crystal; space group; system; experimental value; method; remark; result
Pt2Te2SeS; Pm; -; -; r2SCAN; -; volume per atom 22.9 A^3/atom
trigonal Br6CsHgLa; P312, No. 149; at a pressure of 1 GPa; -; TM; -; volume per atom 37.8 A^3/atom
LaYPtPd; F-43m; -; -; PBEsol; -; enthalpy of formation -0.91 eV per atom
rhombohedral Ga2MgO6Sn; R3, No. 146; -; -; r2SCAN; without LO-TO splitting; ω_max(Γ) 676 cm⁻¹
monoclinic SbSiTe3; P2_1/m, No. 11; -; -; SCAN; doubtful: it includes the strain energy of another functional's geometry; enthalpy of formation 0.05 eV per atom
rhombohedral Ag2F6HgMg; R-3, No. 148; -; -; r2SCAN; doubtful: two programs disagree under PBEsol; c 13.49 Å
tetragonal CoGa2Se4; I-42m, No. 121; -; -; r2SCAN; -; computed E_gap 1.28 eV
hexagonal AlAu2Hf; P6_3/mmc, No. 194; -; -; PBEsol; -; lowest zone-centre optic mode frequency (negative when imaginary) 60.61 cm⁻¹
tetragonal InSn2Zr; P4/mmm, No. 123; -; -; PET-OMAD-S (machine-learned potential); -; lowest zone-centre optic mode frequency (negative when imaginary) 74.17 cm⁻¹
monoclinic Br8MgPb2Zn; C2/m, No. 12; -1.5% uniaxial strain parallel to [010]; -; PET-MAD-S 1.6+D3(BJ) (machine-learned potential); -; lowest zone-centre optic mode frequency (negative when imaginary) 30.61 cm⁻¹
MgSc2O4; Cmce; -; -; PBEsol; -; electron band mass 1.11 m_e
AuCuGa4; P4/mmm; -; -; r2SCAN; -; enthalpy of formation -0.16 eV per atom
monoclinic BrCClN2Sr2; Cm, No. 8; -; -; LDA; -; enthalpy of formation -1.74 eV per atom
cubic Li3NaO2; Pn-3m, No. 224; -; -; LDA; -; volume per atom 9.5 A^3/atom
rhombohedral B3Nb; R-3m, No. 166; -; -; WC; -; volume per atom 9.8 A^3/atom
cubic Pd7Y; Fm-3m, No. 225; -; -; GFN1-xTB (tight binding); -; lowest zone-centre optic mode frequency (negative when imaginary) 81.53 cm⁻¹
triclinic CdHg5S2Se4; P1, No. 1; -; -; PBEsol; -; bulk modulus 54 GPa
orthorhombic ruthenium tetraphosphide (RuP4); C222_1, No. 20; -; -; PBEsol; without LO-TO splitting; ω_max(Γ) 523 cm⁻¹
monoclinic BaCaSr2Te4; P2/m, No. 10; (100) in-plane biaxial strain of +0.5%; -; r²SCAN+SOC; -; "elastic strain energy 0.343 meV per atom; average in-plane normal stress (+ tensile, − compressive) 0.287 GPa"
rhombohedral F6IrPb; R-3, No. 148; -; -; HISS; doubtful: it relaxed to a cell whose proportions differ from the given one's by over 8%; largest on-site spin moment 0.659 Bohr magnetons
orthorhombic CGeSi2; Pmm2, No. 25; -0.75% uniaxial strain parallel to [010]; -; vdW-DF; -; volume per atom 16.6 A^3/atom
tetragonal CN2Ti4; I-4m2, No. 119; -; -; HSE06; -; volume per atom 10.8 A^3/atom
α-anhydrous beryllium sulfate; -; -; -; PBE0@PBE; -; computed E_gap 9.80 eV
cubic Cu3S4Ti; P-43m, No. 215; -; -; HSE06; -; computed E_gap 0.00 eV
orthorhombic CuIrMoV; Pmmm, No. 47; -; -; PET-OMat-S (machine-learned potential); -; volume per atom 13.8 A^3/atom
tetragonal barium metatantalate (BaTa2O6); P4/mmm, No. 123; -; -; PBEsol; -; bulk modulus 210 GPa
hexagonal AgBaP; P6_3/mmc, No. 194; -; volume 25.76 Å³/atom (diffraction); TM; -; volume per atom 25.3 A^3/atom
tetragonal AgCuSc2Se4; I-42m, No. 121; -; -; r2SCAN; -; electron band mass 1.73 m_e
monoclinic Ca3GeO8Sr3; C2/m, No. 12; (001) in-plane biaxial strain of +1.5%; -; PBEsol; without LO-TO splitting; ω_max(Γ) 517 cm⁻¹
monoclinic P3Se2TeY6; C2/m, No. 12; constrained to the Sc6P3TeSe2 lattice; -; PBEsol; without LO-TO splitting; ω_max(Γ) 410 cm⁻¹
tetragonal Al6NiPtRh4; I4/mmm, No. 139; -; -; SevenNet-0 (machine-learned potential); -; "S-wave velocity of the polycrystalline material 1.898 km s⁻¹; elastic Debye temperature θD 269.0 K"
orthorhombic Au2CdPbS2Se2; Fmm2, No. 42; -; -; r²SCAN+D3(BJ); -; mean density of states in a window of roughly ±0.2 eV centred on EF 0.356 states/eV per atom